Formula & Symmetry & System & Method & Remark & Result & measured \\
\hline
GaAgCl$_3$Br & P1, no. 1 & -1% uniaxial strain along [100] & r²SCAN & without LO-TO splitting & highest zone-center phonon frequency 360 cm⁻¹ & - \\
Bi$_2$Mg$_4$AsPO$_{12}$ & Amm2, no. 38 & - & r²SCAN & - & calculated smallest direct gap 4.175 eV & - \\
Zr3ScCd4 & I4mm & - & r²SCAN & - & density of states within about 0.2 eV of the Fermi level 0.512 states/eV per atom & - \\
LuSc3S4F4 & I4mm & +0.75% biaxial strain in the (110) plane & HISS+SOC & - & volume 14 Å³ per atom & - \\
sodium aluminium hydride (NaAlH$_4$) & Cmcm, no. 63 & - & PET-MAD-S 1.6+D3(BJ) (machine-learned potential) & - & formation energy -0.2 eV per atom & NaAlH4 (I41/a): formation enthalpy = -27 kcal/mol, or -0.195 eV/atom (298 K) \\
In3GaP4 & Pmm2 & - & GGA-PBEsol & without LO-TO splitting & highest zone-center phonon frequency 350 cm⁻¹ & - \\
barium monoxide (BaO) & P6$_3$/mmc, no. 194 & - & HSE & - & calculated band gap 3.5 eV & BaO (Fm-3m): band gap = 3.95 eV \\
CaLa2CuAl3Ge2 & Amm2 & - & AM05 & - & volume 21 Å³ per atom & - \\
CoMnP$_4$ & P2/m, no. 10 & on the lattice of MnRuP4 & PBEsol+SOC & - & density of states within about 0.2 eV of the Fermi level 0.374 states/eV per atom; largest spin moment on one atom 0.605 μB; largest orbital moment on one atom, in size 0.007 μB & - \\
HfWSi2C4 & P3m1 & - & MS-PBEl & - & density of states within about 0.2 eV of the Fermi level 0.312 states/eV per atom & - \\
Sb$_4$O$_4$TeS & Cmmm, no. 65 & - & LDA & - & formation energy -1.1 eV per atom & - \\
caesium niobate (CsNbO$_3$) & P4mm, no. 99 & - & GGA-PBEsol & - & formation energy -2.6 eV per atom & - \\
Ru$_5$Ta$_2$W & Fmm2, no. 42 & - & GGA-PBEsol & - & elastic Debye temperature 295.6 K & - \\
SrAu2ZnGa & I-4m2 & - & PET-OMat-S (machine-learned potential) & without LO-TO splitting & highest zone-center phonon frequency 149 cm⁻¹ & - \\
Ga$_5$Ti$_3$ & Pmmm, no. 47 & - & HSE12 & - & volume 15 Å³ per atom & - \\
Al$_2$GaIn$_2$As$_5$ & I$\bar{4}$m2, no. 119 & - & LDA & - & calculated band gap 0.5 eV & - \\
Al$_2$GaSc$_2$N$_5$ & R3m, no. 160 & - & HISS & - & calculated band gap 2.3 eV & - \\
bismuth antimonate (BiSbO$_4$) & Cmc2$_1$, no. 36 & - & GGA-PBEsol & - & bulk modulus 99 GPa & - \\
GaBP$_2$ & R3m, no. 160 & - & optPBE-vdW & - & mean electron effective mass 0.33 electron masses & - \\
kesterite SnZnAgCuS$_4$ & - & - & LDA & - & lowest optical phonon at the zone centre (negative if imaginary) 55.50 cm⁻¹ & - \\
Zr$_2$S & P6$_3$/mmc, no. 194 & +1.5% uniaxial strain along [0001], other dimensions held & HSE & - & lowest optical phonon at the zone centre (negative if imaginary) 86.90 cm⁻¹ & - \\
indium(III) nitride (InN) & P$\bar{6}$m2, no. 187 & - & vdW-DF2 & - & volume 15 Å³ per atom & InN (P63mc): volume = 15.39 Å³/atom (diffraction) \\
PdNiRh$_4$La$_2$B$_2$ & I4/mmm, no. 139 & - & HSE & - & density of states within about 0.4 eV of the Fermi level 0.160 states/eV per atom; shear modulus (Hill average) 61.15 GPa; Young's modulus (Hill average) 163.8 GPa; highest zone-centre vibration of the computed cell 582.5 cm⁻¹; energy of mixing from LaRh2NiB and LaRh2PdB in the P4/mmm structure -0.505 meV/atom; Poisson's ratio (Hill average) 0.340 & - \\
Cs2KRbS2 & P-4m2 & - & HSE03+SOC & - & calculated smallest direct gap 2.654 eV; shear modulus (Hill average) 5.70 GPa; Young's modulus (Hill average) 15.28 GPa; elastic constant C11 23.25 GPa; elastic constant C12 14.97 GPa; elastic constant C13 9.53 GPa & - \\
Zn$_2$MnBa$_2$As$_2$O$_2$ & I4/mmm, no. 139 & +1% biaxial strain in the (001) plane & r²SCAN & - & net magnetic moment 0.5 μB per atom & - \\
In$_3$AlN$_2$PAs & P1, no. 1 & -3% uniaxial strain along [001] & PET-MAD-S 1.6 (machine-learned potential) & - & energy relative to the unstrained cell 6.588 meV/atom; uniaxial stress, positive in tension -3.648 GPa & - \\
Ga$_3$InP$_3$Sb & Pm, no. 6 & - & GGA-PBEsol & without LO-TO splitting & highest zone-center phonon frequency 342 cm⁻¹ & - \\
MnP-type PdSi & Pnma & -1.2% uniaxial strain along [001] & PET-OMat-S (machine-learned potential) & - & lowest optical phonon at the zone centre (negative if imaginary) 80.14 cm⁻¹ & - \\
Al$_2$BaS$_2$Se$_2$ & Cccm, no. 66 & - & r²SCAN & - & calculated smallest direct gap 3.780 eV & - \\
In$_5$PAs$_4$ & I$\bar{4}$m2, no. 119 & - & LDA & - & formation energy -0.2 eV per atom & - \\
YAgCuSi2 & I-4m2 & - & HSE & - & volume 17 Å³ per atom & - \\
SrMgAl4 & P6/mmm & - & HSE & - & formation energy -0.2 eV per atom & - \\